Np in P4/nmm, +1.2% biaxial strain in the (001) plane
functional: GGA-PBEsol
volume: 17.9 Å³/atom
experiment: unstrained Np (Pnma): volume 19.22 Å³/atom (diffraction)

AcLaTl2Te3Se in C2/m
functional: r²SCAN
mean electron mass: 0.77 m_e

Au2BiSe in R-3m
functional: r²SCAN
energy of formation: 0.00 eV/atom

Mo2Cr3 in I4/mmm
functional: r²SCAN
density of states within about 0.2 eV of the Fermi level: 0.683 states/eV per atom

Ti2TaC in P63/mmc
functional: GGA-PBEsol
energy of formation: -0.45 eV/atom

Pb2ZrTiO6 in Pmm2, under biaxial strain of +0.75% in the (001) plane
functional: GGA-PBEsol
energy relative to the unstrained cell: 0.833 meV/atom
mean in-plane stress, positive in tension: 1.451 GPa

ZnTiO3 in R-3, ordered R-3 structure with 38% unlike-atom pairs
functional: PBEsol+U
remark: doubtful: it includes the strain energy of another functional's geometry
energy relative to the R-3 order with 25% unlike pairs: 43.33 meV/atom

Ta3Mo5 in Imm2, under biaxial strain of +2% in the (100) plane, other dimensions fixed
functional: r²SCAN
mean distance to the nearest neighbour: 2.771 Å
shortest distance from Ta to its first shell of neighbours: 2.756 Å
longest distance from Ta to its first shell of neighbours: 3.309 Å

PCl5 in P4/nmm
functional: HSE06+D3(BJ)
remark: doubtful: it includes the strain energy of another functional's geometry
energy of formation: -0.68 eV/atom
experiment: PCl5 (P4/n): formation enthalpy -463 kJ/mol (298 K)

Cr6InP in Pm-3
functional: GGA-PBEsol
energy of formation: 0.00 eV/atom

V2NbIr3 in P4/mmm
functional: r2SCAN+SOC
density of states within about 0.2 eV of the Fermi level: 0.989 states/eV per atom

Co2AgCu2 in R-3m
functional: SevenNet-0 (machine-learned potential)
volume: 12.9 Å³/atom

Hf3AlP in Cmcm
functional: r2SCAN+SOC
density of states within about 0.2 eV of the Fermi level: 0.629 states/eV per atom

CaPbTi2O6 in P4mm
functional: GGA-PBEsol
volume: 12.1 Å³/atom

AgLuS2 in R-3m
functional: GGA-PBEsol
lowest optical phonon at the zone centre (negative if imaginary): 40.93 cm⁻¹

Co2NiIn3 in P4/mmm
functional: PET-OMat-S (machine-learned potential)
lowest optical phonon at the zone centre (negative if imaginary): 82.29 cm⁻¹

Cu4Hg2SiGeS8 in Amm2
functional: SevenNet-l3i5 (machine-learned potential)
bulk modulus: 69 GPa

TaIr2Co in Ama2
functional: GGA-PBEsol
bulk modulus: 325 GPa

CoNiPd4 in Amm2
functional: PET-OMat-S (machine-learned potential)
volume: 14.0 Å³/atom

UReB3 in P63/mmc, +0.8% [11-20] uniaxial strain
functional: optB86b-vdW
volume: 11.4 Å³/atom
experiment: unstrained UReB3 (P63/mmc): volume 11.40 Å³/atom (diffraction)

Ag2CuSnTe4 in C2
functional: PET-OMat-S (machine-learned potential)
energy relative to the I-42m order: -7.829 meV/atom

Zn3Bi2 in P-3m1
functional: WC
density of states within about 0.2 eV of the Fermi level: 0.368 states/eV per atom

Sr2NiO3Br in P4/nmm, in the unit cell of Sr2NiO3Cl
functional: GGA-PBEsol
bulk modulus: 92 GPa

Cr2Se2ClI in Pmm2, under biaxial strain of +1% in the (001) plane
functional: HSE
net moment: 1.00 μB/atom

CrIr5 in P-62m
functional: PET-OMat-S (machine-learned potential)
bulk modulus: 329 GPa

Ta7Co in Im-3m, on the lattice of V7Co
functional: PBEsol+DMFT
largest lasting moment of a d shell in the paramagnet: 0.113 μB
largest instantaneous moment of a d shell: 1.426 μB
mass enhancement of the quasiparticles: 1.038

RhCo3Ni2Al6 in I4/mmm
functional: GGA-PBEsol
density of states within about 0.4 eV of the Fermi level: 0.536 states/eV per atom
spin polarisation near the Fermi level: -0.41 %
shear modulus (Hill average): 77.04 GPa
Young's modulus (Hill average): 203.2 GPa
elastic constant C11: 331.4 GPa
elastic constant C12: 64.02 GPa

CTi2 in P-3m1
functional: MS0
density of states within about 0.2 eV of the Fermi level: 0.725 states/eV per atom
mean Fermi velocity: 2.737 10⁵ m/s

ZrCoGe2 in P4/nmm
functional: GGA-PBEsol
density of states within about 0.2 eV of the Fermi level: 0.556 states/eV per atom

URuB4 in Cmmm, +2% [001] uniaxial strain
functional: LDA
density of states within about 0.4 eV of the Fermi level: 0.995 states/eV per atom

Cd2Hg2SeTe3 in Amm2
functional: GGA-PBEsol
energy of formation: -0.28 eV/atom

VW3Se5Te3 in P3m1
functional: TM
net moment: 0.09 μB/atom